Computed values

According to SCAN+rVV10, Ni$_3$Fe$_4$ in I4/mmm has a near-Fermi-level density of states (DOS, window half-width ≈ 0.2 eV) of 0.728 states/eV per atom, a spin polarisation in the vicinity of the Fermi level of -63.77 % and a largest atomic spin magnetic moment of 2.848 μB.

According to MACE-MPA-0 (machine-learned potential), SrRuO3 in P63mc has an atomic volume of 14 Å^3/atom. In experiments on SrRuO3 (Pnma), the volume is 12.08 Å³/atom (diffraction).

At the MACE-MPA-0 (machine-learned potential) level, Ti$_{12}$CO$_3$N$_2$ in Cmm2 (P = 5 GPa) shows an atomic volume of 12 Å^3/atom.

According to r²SCAN, Ni$_3$PdRh$_3$Fe$_7$ in P4mm (remark: doubtful: it relaxed to a cell whose proportions differ from the given one's by over 8%) has a near-Fermi-level density of states (DOS, window half-width ≈ 0.4 eV) of 0.833 states/eV per atom, a spin polarisation in the vicinity of the Fermi level of -65.34 % and a largest atomic spin magnetic moment of 3.355 μB.

At the OFR2 level, AuV in P4/mmm (ε_[001] = +1.5%, uniaxial) shows a near-Fermi-level density of states (DOS, window half-width ≈ 0.2 eV) of 1.160 states/eV per atom, an average v$_F$ of 3.542 10⁵ m/s, a strain energy per atom of 0.724 meV per atom and a tension-positive uniaxial stress of 1.760 GPa.

At the r2SCAN+D3(BJ) level, ZrSe$_3$ in P2$_1$/m (+1.6% uniaxial deformation along [001], cell otherwise fixed) shows a calculated min. direct gap of 0.959 eV.

According to HSE, In$_4$N$_2$AsSb in P$\bar{4}$m2 (ε_[100] = +1.5%, uniaxial) has a near-Fermi-level density of states (DOS, window half-width ≈ 0.2 eV) of 0.153 states/eV per atom.

According to r2SCAN+D3(BJ), C$_3$I$_3$N$_3$ in R$\bar{3}$c (remark: doubtful) has a hole eff. mass (directional harmonic avg.) of 3.427 mₑ.

At the evGW0@r2SCAN level, ZrSiS$_4$ in I4$_1$/amd (P = 1 GPa) shows a calculated min. direct gap of 2.962 eV.

According to rSCAN, MgC2 in P42/mnm (+3% biaxial strain in the (100) plane) has a calculated min. direct gap of 3.273 eV.

According to SevenNet-l3i5 (machine-learned potential), Ga$_2$AgSc$_2$ in P4/mbm has a softest optical mode frequency at q = 0 (negative if unstable) of 51.03 cm^-1.

At the HSE level, In$_2$AsPO$_6$ in R3m shows an atomic volume of 16 Å^3/atom.

According to DFT-LDA, ZrTi3N4 in Cmmm has a near-Fermi-level density of states (DOS, window half-width ≈ 0.2 eV) of 0.407 states/eV per atom.

At the WC level, an isolated sheet of MgCl$_2$ (both in-plane lattice constants changed by +1%) shows an ionization energy of 8.3 eV.

According to GGA-PBEsol, RuWPtAl in F-43m has an atomic volume of 15 Å^3/atom.

At the r2SCAN+D3(BJ) level, H$_4$Hg$_2$N$_2$BrCl in Pmm2 shows a calculated min. direct gap of 2.833 eV.